Compound	Space group	System	Theory	Remark	Result	expt.
cubic SnMn₃	Pm-3n	at the lattice parameters of V₃Sn	DFT (LDA)	-	density of electronic states g(E) within roughly 0.2 eV on either side of the Fermi level 1.736 states/eV per atom; spin polarization near the Fermi level 60.26 %; largest on-site spin moment 1.582 μB	unstrained SnMn3 (P63/mmc): ordered moment = 2.54 μB (single crystal, for Mn, single-crystal neutron diffraction at 300 K)
monoclinic Sn₄H₈N₂S₂	C2/c	-	DFT-HSE06	doubtful: it includes the strain energy of another functional's geometry	formation enthalpy 0.25 eV atom⁻¹	-
orthorhombic Ta	Cccm	-	DFT-r2SCAN	-	crystallographic density D_x 16.30 g cm⁻³; average nearest-neighbor distance 2.847 Å; length of lattice vector a 2.935 Å; cell parameter along the b axis 5.145 Å; average distance from the Ta site to its 10 nearest neighbors 2.913 Å	Ta (cubic, Im-3m): density = 16.6 g/cm³
trigonal OsMnBaO₆	P312	-	r2SCAN-L	-	net spin moment 0.56 μB per atom	-
Ni₃Mg₂Si Laves phase	-	-3% strain applied along the [0001] axis	DFT-r2SCAN	-	length of lattice vector a 4.986 Å; unit-cell edge length c 10.64 Å; crystallographic density D_x 5.499 g cm⁻³; average nearest-neighbor distance 2.399 Å; minimum distance from Ni to its nearest neighbors 2.283 Å; longest Ni bond length in the first coordination shell 2.832 Å	unstrained Ni3Mg2Si (R-3m): a = 5.004, c = 11.089 Å
tetragonal ZnEuSbF	P4/nmm	-	DFT-PBEsol	-	length of lattice vector a 4.236 Å; unit-cell edge length c 9.038 Å; crystallographic density D_x 7.335 g cm⁻³; average nearest-neighbor distance 2.607 Å; minimum distance from Sb to its nearest neighbors 2.711 Å; longest Sb bond length in the first coordination shell 2.711 Å	a = 4.285, c = 9.424 Å (powder)
trigonal In₆N₄PAs	P3m1	P = 4 GPa	vdW-DF-C09	-	computed band gap 0.00 eV	-
monoclinic ordered GeSe₀.₅Te₀.₅	Cm	(001) in-plane biaxial strain of -1.5%	SevenNet-0 (machine-learned potential)	-	strain energy 1.434 meV per atom; average in-plane normal stress (+ tensile, − compressive) -0.553 GPa	-
orthorhombic SnSi₂O₆	C222	at the lattice parameters of Si₂GeO₆	DFT-r2SCAN	-	computed band gap 4.03 eV	-
DyFe3B2	P6/mmm	+6.75% shear strain between [11-20] and [0001]	DFT-PBEsol	-	density of electronic states g(E) within roughly 0.2 eV on either side of the Fermi level 1.419 states/eV per atom; spin polarization near the Fermi level -60.59 %; largest on-site spin moment 4.787 μB; strain energy 21.64 meV per atom; σ_shear 9.548 GPa	-
CoNi5Ir	I4mm	-	PBEsol+DMFT	-	largest local d moment surviving at long times in the paramagnet 1.277 μB; largest instantaneous d-shell moment m_inst 1.755 μB; effective mass enhancement 2.467	-
Y4P3Bi	Pm-3m	-	DFT-r2SCAN	-	length of lattice vector a 5.858 Å; crystallographic density D_x 5.432 g cm⁻³; average nearest-neighbor distance 2.929 Å	-
CrB2	R-3m	+2.4% biaxial strain in the (10-10) plane, other dimensions held	DFT-HSE06	-	density of electronic states g(E) within roughly 0.2 eV on either side of the Fermi level 0.215 states/eV per atom	-
CsIn5S8	C2/m	-	DFT-PBEsol	-	computed E_g (direct) 1.497 eV	-
rhombohedral BiInCdTe	R3m	-	DFT (LDA)	-	computed band gap 0.00 eV	-
orthorhombic Cu₄Ni₃Ru	Cmm2	-	DFT-r2SCAN	-	bulk modulus K 190 GPa	-
PbCd2SeTe2	P3m1	-	DFT-r2SCAN	-	volume per atom 36.4 Å³ per atom	-
monoclinic HgNaTe	C2/m	-	DFT-HSE06	doubtful: it relaxed to a cell whose proportions differ from the given one's by over 8%	computed E_g (direct) 1.835 eV; directionally averaged hole effective mass (harmonic mean) 0.361 m_e	-
tetragonal PbSr₃S₄	P4/mmm	at the lattice parameters of Sr₃CaS₄	DFT-HSE06	-	computed E_g (direct) 1.800 eV	-
monoclinic KGeVCl₆	C2	UUDD spin arrangement	DFT-r2SCAN	-	net spin moment 0.00 μB per atom	-
tetragonal SnPbSTe	I-4m2	-	r2SCAN+rVV10	-	volume per atom 29.3 Å³ per atom	-
trigonal VTaHf₅C₃	P3m1	P = 3 GPa	vdW-DF2	-	volume per atom 16.5 Å³ per atom	-
tetragonal AlGaCo₂Mn₂Ti₂	P-4m2	-	DFT (LDA)	without LO-TO splitting	highest optical phonon frequency at Γ 374 1/cm	-
tetragonal AuNb	P4/mmm	-	DFT-PBEsol	-	density of electronic states g(E) within roughly 0.2 eV on either side of the Fermi level 0.871 states/eV per atom; average Fermi velocity 5.339 10⁵ m/s; G_Hill 67.20 GPa; Young's modulus E in the Hill approximation 181.2 GPa; c11 273.2 GPa; c12 123.0 GPa	-
orthorhombic ordered MgS₀.₆Te₀.₄	Immm	-	r2SCAN+rVV10	-	computed E_g (direct) 0.829 eV	-
monoclinic GaAu₂Se₃	Cc	-	DFT-PBEsol	-	formation enthalpy -0.16 eV atom⁻¹	-
VOCl	-	atomically thin sheet, +2.4% equibiaxial in-plane strain	DFT-HSE06	-	largest on-site spin moment 1.874 μB	-
Nb2Ru3Co	R-3m	-	MACE-MPA-0 (machine-learned potential)	-	volume per atom 14.8 Å³ per atom	-
monoclinic ordered Hf₀.₅Zr₀.₅Ga	C2	(100) in-plane biaxial strain of -1.5%	SevenNet-0 (machine-learned potential)	-	volume per atom 18.9 Å³ per atom	-
rhombohedral Ga₂Al₅P₆As	R3m	-	DFT-PBEsol	-	volume per atom 20.7 Å³ per atom	-
cubic MoBaSe₃	Pm-3m	-	r2SCAN-L	-	formation enthalpy -0.98 eV atom⁻¹	-
trigonal In₄SnSe₇	P-3m1	-	optB88-vdW	-	volume per atom 27.1 Å³ per atom	-